ScAgCd2 (space group Fm-3m), +1.6% biaxial strain in the (111) plane
functional: DFT-HSE06
lowest optical phonon frequency at Γ (imaginary shown as negative): 90.09 cm⁻¹

Cu₂HgSeSiTe₃ (space group No. 8)
functional: DFT-PBEsol
E_f: -0.12 eV per atom

Cd2InPN4 (space group Pmn21)
functional: r2SCAN+D4
remark: doubtful: it includes the strain energy of another functional's geometry
E_f: -0.26 eV per atom

Co₂SiSn₂ (space group No. 164)
functional: DFT-HSE06
mean atomic volume: 16.5 Å3/atom

In₂LaO₆Y (space group No. 31)
functional: DFT-r2SCAN
mean atomic volume: 13.5 Å3/atom

Cd₅S₃Se₂TeZn (space group No. 8)
functional: DFT-PBEsol
E_f: -0.56 eV per atom

Na2Pd3 (space group Immm)
functional: MACE-MPA-0 (machine-learned potential)
mean atomic volume: 21.3 Å3/atom

Cd₂HgS₃ (space group No. 186)
functional: PET-MAD-S 1.6 (machine-learned potential)
average κL at 300 K: 1.794 W/(m·K)
κL perpendicular to c at 300 K: 2.120 W/(m·K)
lattice thermal conductivity parallel to c (300 K): 1.142 W/(m·K)
average lattice thermal conductivity of the isotopically pure crystal at 300 K: 1.826 W/(m·K)

O₂Si (space group No. 4), under an applied pressure of 8 GPa
functional: DFT-PBEsol
mean atomic volume: 11.9 Å3/atom
experiment: O2Si (P3221) at ambient pressure: volume 12.58 Å³/atom (298 K, diffraction)

TaRhPt (space group P63/mmc)
functional: DFT-PBEsol
remark: without LO-TO splitting
maximum zone-center phonon frequency (no LO-TO splitting): 198 cm⁻¹

Ba₂HfO₆Zr (space group No. 225), -3% equibiaxial strain in (001)
functional: DFT-PBEsol
strain energy: 35.02 meV/atom
half-trace of the in-plane stress tensor (compression negative): -13.54 GPa

AuTiZr₂ (space group No. 123)
functional: EAM (force field)
G_VRH: 27.15 GPa
Young's modulus (Voigt–Reuss–Hill average): 75.58 GPa
c11: 166.0 GPa
c12: 78.10 GPa
c13: 109.0 GPa
c33: 125.9 GPa

In2TeSe (space group Cm)
functional: HSE06+D3
mean atomic volume: 31.5 Å3/atom

AgCo₇ (space group No. 225)
functional: DFT-r2SCAN
remark: without LO-TO splitting
maximum zone-center phonon frequency (no LO-TO splitting): 309 cm⁻¹

CaPbSSe (space group No. 160)
functional: DFT-PBEsol
mean atomic volume: 25.7 Å3/atom

TaNO (space group C2/m), -2.4% biaxial strain in the (001) plane
functional: DFT-PBEsol
remark: without LO-TO splitting
maximum zone-center phonon frequency (no LO-TO splitting): 1003 cm⁻¹
experiment: unstrained TaNO (P21/c): highest zone-centre phonon 835 cm⁻¹ (powder, Raman at ambient conditions)

Ca₃S₂Te (space group No. 164)
functional: PET-OMat-S (machine-learned potential)
G_VRH: 31.95 GPa
Young's modulus (Voigt–Reuss–Hill average): 78.81 GPa
c11: 88.40 GPa
c12: 27.07 GPa
c13: 31.89 GPa
c33: 84.93 GPa

SeTi₂ (space group No. 194), -1.2% equibiaxial strain in (0001)
functional: WC
electronic DOS in a window of about ±0.2 eV centered on the Fermi energy: 0.614 states/eV per atom

CoIrMgZr (space group No. 216)
functional: DFT-r2SCAN
remark: without LO-TO splitting
maximum zone-center phonon frequency (no LO-TO splitting): 313 cm⁻¹

S₂SnTe₂W (space group No. 5)
functional: DFT-PBEsol
effective mass of electrons: 0.75 m_e

As₄Cd₂PbSn (space group No. 121)
functional: DFT-r2SCAN
remark: without LO-TO splitting
maximum zone-center phonon frequency (no LO-TO splitting): 219 cm⁻¹

Na2MgHgF6 (space group R3), -1% uniaxial strain along [1-100]
functional: G0W0+BSE
Eb^exc of the direct-exciton ground state: 1.798 eV
energy of the first bright exciton: 4.976 eV
refractive index at 589 nm including excitonic effects: 1.523

Cl₄O₄Sc₃V (space group No. 42)
functional: r2SCAN+D3(BJ)
mean bond length at the V site for 4-fold coordination: 2.052 angstrom

Ti2Nb4N3 (space group Cm)
functional: DFT-PBEsol
E_f: -1.22 eV per atom